DFT results

MACE-MPA-0 (machine-learned potential) run on Fe3Co5Pt8 [Amm2] finished: formation enthalpy = -0.14 eV atom⁻¹
LDA run on Mo3AlC2 [P6_3/mmc], substitutional lead impurity at the aluminum site, 25% Pb doping finished: DOS within ~0.4 eV of E_F = 0.695 states/eV per atom
PBE run on ZrO2 (zirconium(IV) oxide), (100) slab, t ≈ 7 Å, outermost O atoms replaced with Se finished: electron affinity (EA) = 5.19 eV
SevenNet-0 (machine-learned potential) run on NaTaN2 (11-20) surface [R-3m], film 9.3 angstroms in thickness finished: surface formation energy = 1.32 J m-2
r²SCANh run on ZnGeN2 (zinc germanium dinitride) [R3m], (11-20) slab, film 8.1 angstroms in thickness finished: theoretical E_g = 1.16 eV [experiment: bulk ZnGeN2 (Pna21): band gap = 3.2 eV (powder, diffuse reflectance at room temperature)]
LDA run on TaRuO4 [Cmmm], (100) surface, 9.6 Å film finished: mean NN distance = 1.932 Å, vertical distance between the film's topmost and bottommost nuclei = 8.790 Å, shortest interatomic distance = 1.829 Å
PBE run on CeCu2SiGe (1 0 0) surface [I4mm], film 4.1 angstroms in thickness finished: net magnetization = 0.18 μB per atom
HSE06@PBE run on MgZnO2 [Pmc21], (010) surface, 11.4 Å film finished: E_vac − E_VBM = 7.78 eV
PBE run on Ag2NiSn (1 0 0) surface [P4/nmm], film 4.2 angstroms in thickness finished: surface formation energy = 0.98 J m-2
PBE run on Ti2MnCo [P4/mmm] finished: formation enthalpy = -0.41 eV atom⁻¹
PBEsol run on Ti2ZrCN2 [I4mm] finished: atomic volume = 10.5 Å³ per atom
PBEsol run on Ge3Si11 [Cm], neutral Ge vacancy (site 3 of 3), 56-atom cell (remark: doubtful) finished: cell spin magnetic moment = 0.103 μ_B, largest atomic spin magnetic moment = 0.011 μ_B
r2SCAN run on Mo [Im-3m], (001) surface, 6.3 Å film finished: DOS within ~0.2 eV of E_F = 1.171 states/eV per atom
optB86b-vdW run on rhombohedral germanium(II) telluride (11-20) surface, film 22.9 angstroms in thickness finished: theoretical E_g = 0.44 eV [experiment: bulk GeTe (distorted rock salt, R3m): band gap = 0.6 eV]
PBE run on Hg2ZnTe3 [C2], substitutional indium impurity at the mercury site, site fraction 1/8 finished: energy of substitution = 0.18 eV
r²SCAN+rVV10 run on TaNb2N3 (10-10) surface [P-62m], film 4.5 angstroms in thickness (remark: doubtful: it includes the strain energy of another functional's geometry) finished: surface formation energy = 3.06 J m-2
r2SCAN run on Ga2Al3As5 [Cm], (11-20) surface, 8.0 Å film finished: E_vac − E_VBM = 5.48 eV
HSE06@PBE run on Ga2CS [R3m] finished: theoretical lowest direct bandgap = 1.841 eV
LDA run on Cd2AsP3 [C2] finished: transverse elastic wave velocity in the polycrystal = 2.380 km s⁻¹, θ_D^el = 282.1 K
PBE run on ZrN (zirconium(III) nitride) [P6_3/mmc] finished: DOS within ~0.2 eV of E_F = 0.303 states/eV per atom
r2SCAN run on antiperovskite Ti3AlC finished: DOS within ~0.4 eV of E_F = 0.642 states/eV per atom
optB86b-vdW run on RuMnO4 (0 1 0) surface [Cmmm], film 6.4 angstroms in thickness (remark: doubtful) finished: DOS within ~0.2 eV of E_F = 0.519 states/eV per atom, degree of spin polarisation around E_F = 29.72 %, largest atomic spin magnetic moment = 2.963 μ_B
PBEsol run on TaWMo3P5 [P3m1] (remark: doubtful: it includes the strain energy of another functional's geometry) finished: formation enthalpy = -0.75 eV atom⁻¹
HSE06+D3(BJ) run on WMo2VS8 [Imm2], neutral vacancy on the sulfur sublattice (site 2 of 4), supercell size: 24 atoms finished: cell spin magnetic moment = 1.975 μ_B, largest atomic spin magnetic moment = 0.874 μ_B
PET-OMAD-S+D3(BJ) (machine-learned potential) run on CaGaGeH [P3m1], neutral hydrogen self-interstitial, 36-atom supercell, referenced to the pure elements finished: energy of formation = 0.47 eV
PBEsol run on TiSO [Cmmm] (remark: doubtful: the cell and its end members may not have kept one structure) finished: mixing enthalpy with respect to P42/mnm TiO2 and P42/mnm TiS2 = 83.78 meV/atom
PBE run on SnSiGe2 [R3m], neutral Sn vacancy, 28-atom cell, from the pure elements finished: energy of formation = 1.77 eV
PBEsol run on Lu6ZnSnC2 [P4/mmm], substitutional silicon impurity at the carbon site, site fraction 1/6 finished: lattice parameter a = 4.757 Å, cell parameter along the c axis = 9.522 Å, average of the 6 shortest interatomic distances from the doping site = 2.564 Å, per-atom volume change ΔV/V_0 = 4.707 %
PBEsol run on NbSTe [R3m] (remark: doubtful: it includes the strain energy of another functional's geometry) finished: formation enthalpy = -0.78 eV atom⁻¹
PBEsol run on SnGeO4 (0 1 0) surface [Cmmm], film 13.1 angstroms in thickness finished: mean NN distance = 1.933 Å, vertical distance between the film's topmost and bottommost nuclei = 12.46 Å, shortest interatomic distance = 1.850 Å
PBE+D3(BJ) run on W2Se3Te [Pmc2_1], 2D slab, layer count 2 (remark: doubtful) finished: E_vac − E_VBM = 5.14 eV
RPBE+SOC run on GeSe2 (germanium(IV) selenide) [P-3m1], 2D slab, layer count 3 finished: theoretical E_g = 0.00 eV [experiment: bulk GeSe2 (amorphous): optical gap = 2.1 eV (298 K)]